Computed values

compound & space group & system & method & remark & net moment [μB per atom] & measured \\
\hline
antiperovskite Mn3ZnC & - & spins alternating (111) planes & PW91 & - & 0.00 & Mn3ZnC (perovskite, Pm-3m): saturation moment per atom = 0.948 μB (ferromagnetic, per Mn atom) \\
hcp Ni & - & - & rSCAN & - & 0.70 & Ni (Fm-3m): saturation moment per atom = 0.604 μB (extrapolated to 0 K) \\
CsCl-type NdCd & - & +1% biaxial strain in the (110) plane & LAK & - & 1.99 & - \\
Pt2MnGa & Fm-3m & on the lattice of Co2MnGa & WC & - & 0.89 & - \\
SbVSe4 & P-6m2 & +2% biaxial strain in the (0001) plane, other dimensions held & LDA & - & 0.14 & - \\
KMo2O4 & Fd-3m & - & PBEsol & not the ground state & 0.56 & - \\
MnBr2 & - & sheet & r2SCAN0 & - & 1.67 & - \\
MnHfO3 & R3c & - & PBEsol+U & - & 0.00 & - \\
Mn5S4Se & R3m & on the lattice of Cd5S4Se & PBEsol & - & 2.50 & - \\
Co3Fe & Pm-3m & - & PBE & - & 1.88 & - \\
rock-salt ErSb & Fm-3m & +2% biaxial strain in the (111) plane & LDA & - & 1.31 & - \\
NiPt & R-3m & - & PBE & - & 0.49 & Ni0.5Pt0.5 (alloy, Fm-3m): saturation moment per atom = 0.22 μB (average moment per atom) \\